Cu1 Ga2 Sc1 in Cmcm, #63 / LDA / calculated bandgap energy 0.00 eV
Cs2 La2 O1 Se3 in P3m1, #156 / PBEsol / density 5.460 g/cm3 / mean nearest-neighbour (NN) spacing 2.974 Å / cell parameter a 4.182 Å / c-axis length 15.99 Å / ⟨dNN⟩ (O site, 3-fold coordination) 2.578 Å
Cu1 La1 O1 S1 in P4/nmm, #129 / PBEsol (remark: without LO-TO splitting) / top zone-centre optical mode 464 cm^-1
Cu1 Ga2 Mn1 in P4/mmm, #123 / MACE-MPA-0 (machine-learned potential) / Voigt–Reuss–Hill shear modulus 34.43 GPa / aggregate Young's modulus Y (VRH) 93.38 GPa / elastic constant C11 165.8 GPa / elastic constant C12 53.11 GPa / elastic constant C13 101.0 GPa / elastic constant C33 137.3 GPa
KLaCl4 in P4/mmm / BEEF-vdW / bulk elastic modulus 28 GPa
Co3 Ge1 Zn2 in P-3m1, #164 / optPBE-vdW / volume per atom 11.9 Å³ per atom
Ge1 Hf1 O4 in Cmmm, #65, -3.6% isotropic strain within the (100) plane / HSE06 / cell parameter a 6.593 Å / lattice parameter b 6.377 Å / c-axis length 2.930 Å / density 8.495 g/cm3 / mean nearest-neighbour (NN) spacing 1.907 Å / shortest O–X distance (X in the first shell) 1.876 Å
B4 Cd1 Mg1 in Cm, #8 / r2SCAN / volume per atom 10.3 Å³ per atom
Ba1 S4 Ti1 in C2/c, #15, -1% isotropic strain within the (100) plane / MACE-MPA-0 (machine-learned potential) / strain energy per atom 1.051 meV/atom / ⟨σ∥⟩ (tension positive) -0.618 GPa
Co1 Fe6 in R-3m, #166 / r2SCAN / density of states within about 0.2 eV of the Fermi energy 1.606 states/eV per atom
Ba6 Mn1 Ni1 in P-31c, #163 / PBEsol (remark: not the ground state) / softest optical mode frequency at q = 0 (negative if unstable) 26.35 cm^-1
Re1 Te4 Ti1 in Pmmn, #59 / TM / density of states within about 0.4 eV of the Fermi energy 0.500 states/eV per atom
Au1 Ca1 Ge1 Na1 S4 in C2, #5, -3% isotropic strain within the (010) plane / sX-LDA / calculated bandgap energy 2.34 eV
zircon-type LuVO4 in I4_1/amd, #141, uniaxially strained by +1% along [110] / r2SCAN / strain energy per atom 0.311 meV/atom / σ (uniaxial, tension positive) 0.786 GPa
Hf3 N2 Ti1 in Amm2, #38, -1% isotropic strain within the (001) plane / PBEsol / density of states within about 0.2 eV of the Fermi energy 0.434 states/eV per atom / strain energy per atom 4.522 meV/atom / ⟨σ∥⟩ (tension positive) -5.047 GPa
Ca2ZrSnO6 in Pmm2 / r2SCAN+rVV10 (remark: doubtful) / harmonic mean of the directional hole effective masses 1.606 m0
Mo1 Se4 Sn1 in I4_1md, #109 / r2SCAN / density 5.778 g/cm3 / mean nearest-neighbour (NN) spacing 2.499 Å / cell parameter a 8.770 Å / c-axis length 7.929 Å / ⟨dNN⟩ (Se site, 3-fold coordination) 2.636 Å
Pd2 V1 in Immm, #71 / r2SCAN / volume per atom 14.1 Å³ per atom; vs measured: volume 14.18 Å³/atom (diffraction)
Hf1 N1 in P6_3/mmc, #194, P63/mmc symmetry prior to optimization / MACE-MPA-0 (machine-learned potential) / Voigt–Reuss–Hill shear modulus 147.3 GPa / aggregate Young's modulus Y (VRH) 374.0 GPa / elastic constant C11 478.3 GPa / elastic constant C12 166.5 GPa / elastic constant C13 153.8 GPa / elastic constant C33 534.2 GPa; vs measured: Hf1 N1 (fcc, Fm-3m): Young's modulus 530 GPa; Hf1 N1 (rock salt, Fm-3m): shear modulus 174 GPa
C10H12O8 in P-1, #2 / DSH / calculated bandgap energy 7.17 eV
As6 Ga4 In3 Sb1 in Cm, #8, -1% isotropic strain within the (001) plane / PET-OMat-S (machine-learned potential) / strain energy per atom 1.869 meV/atom / ⟨σ∥⟩ (tension positive) -1.112 GPa
Co2 Ti5 in C2/c, #15, uniaxially strained by -2% along [010] / HSE06 / calculated bandgap energy 0.00 eV
Pt5Pd2Zn in I4/mmm, +1.2% biaxial strain in the (100) plane / PBEsol / density of states within about 0.2 eV of the Fermi energy 0.998 states/eV per atom / strain energy per atom 2.801 meV/atom / ⟨σ∥⟩ (tension positive) 2.561 GPa
Ta7Co6 mu phase, uniaxially strained by +1% along [0001] / r2SCAN / density of states within about 0.4 eV of the Fermi energy 0.997 states/eV per atom / strain energy per atom 1.484 meV/atom / σ (uniaxial, tension positive) 3.306 GPa
wurtzite CdTe in P63mc, -0.8% biaxial strain in the (10-10) plane / GLLB-SC / me* 0.09 m0; vs measured: unstrained CdTe (phase not stated): electron mass 0.096 m_e (conduction band minimum at k=0)
Cd2 Cu9 Ge1 in P4/mmm, #123 / LDA / density of states within about 0.4 eV of the Fermi energy 0.275 states/eV per atom
Au1 Os2 Y3 in P4/mmm, #123 / SG4 / density of states within about 0.2 eV of the Fermi energy 0.469 states/eV per atom / Voigt–Reuss–Hill shear modulus 50.55 GPa / aggregate Young's modulus Y (VRH) 133.2 GPa / elastic constant C11 205.1 GPa / elastic constant C12 65.50 GPa / elastic constant C13 98.93 GPa
C20H20F6O4PS12 in P-1, +0.75% uniaxial strain along [010] / r2SCAN+D3(BJ) / cell parameter a 5.698 Å / lattice parameter b 8.957 Å / c-axis length 15.84 Å / density 1.918 g/cm3 / mean nearest-neighbour (NN) spacing 1.326 Å / shortest H–X distance (X in the first shell) 1.085 Å; vs measured: C20H20F6O4PS12 (P-1): a = 5.781, b = 9.22, c = 15.784 Å (single crystal, 293 K, single-crystal X-ray diffraction, on the paper's own axes)
NbW2Re4 in I4mm / PET-OMat-S (machine-learned potential) / elastic constant C44 126.3 GPa / isotropic Poisson ratio (VRH) 0.328 / polycrystalline longitudinal sound velocity 4.926 km s⁻¹ / S-wave velocity of the polycrystalline material 2.491 km s⁻¹ / Debye temperature from elastic constants 330.9 K
Pt1 Y2 Zn1 in P4/mmm, #123, lattice parameters set to Y2NiZn values / WC / density of states within about 0.2 eV of the Fermi energy 0.617 states/eV per atom / average electron speed at the Fermi level 4.231 10⁵ m/s
Al1 La2 Lu1 O6 in I4/m, #87 / r2SCAN / calculated minimum direct band gap 3.600 eV
AgNCO in Cmcm, at 8 GPa / rev-vdW-DF2 / calculated bandgap energy 1.38 eV; vs measured: AgNCO (Cmcm) at ambient pressure: optical gap 4.0 eV (optical)